Calculated properties

Calculations on B20 cobalt monosilicide (space group #198) with vdW-DF3-opt2 yield a net moment of 0.00 μB/atom.
Calculations on Sr2CuO2Br2 (space group #139) (based on the r²SCAN-rVV10 crystal structure) with r2SCAN+rVV10 with independent particles and HSE06's gap yield an electronic permittivity of 4.03.
With PBE0, we obtain for zinc phosphorus trisulfide (Zn2P2S6) (space group #12) (based on the r²SCAN-rVV10 crystal structure) a calculated least direct gap of 4.27 eV.
Calculations on alpha-diniobium carbide (space group #62) with vdW-DF2 yield a lattice constant a of 11.188 Å, a lattice constant b of 3.154 Å and a lattice constant c of 5.060 Å.
Calculations on Ca3Fe2Si3O12 (space group #230) with r2SCAN0 yield a calculated least direct gap of 5.51 eV.
Calculations on B2 rhodium aluminide (space group #221) with BLYP yield a lattice constant a of 3.036 Å. In experiments on RhAl (Pm-3m), a = 2.986 Å (CsCl type).
Calculations on Ce3Ga3Ge2O10S3 (space group P-62c) with rVV10 yield a net moment of 0.14 μB/atom.
Calculations on chromium(II) orthosilicate (Cr2SiO4) (space group #70) with DFT-r2SCAN yield a cohesive energy of 5.61 eV per atom.
With vdW-DF3-opt2, we obtain for SmRh2 (space group #227) a volume of 17.9 Å³/atom. In experiments on it, the volume is 17.61 Å³/atom (diffraction).
With DFT-PBE, we obtain for chalcopyrite cadmium tin arsenide a longitudinal speed of sound of 3.80 km/s, a transverse speed of sound of 2.06 km/s and a Debye temperature of 220 K. When it is measured, the transverse speed of sound is 2.06 km/s and the Debye temperature is 223 K (from elastic constants).
Calculations on ZnCr2Se4 (space group Fd-3m) with vdW-DF2 yield a net moment of 0.86 μB/atom. Experiment gives it a saturation moment per atom of 0.82 μB (spinel, in a saturating field, 5 K, magnetometry).
With revPBE, we obtain for α-alumina (space group #167) a volume of 8.9 Å³/atom. As measured, Al2O3 (R-3c) has a volume of 8.49 Å³/atom (diffraction).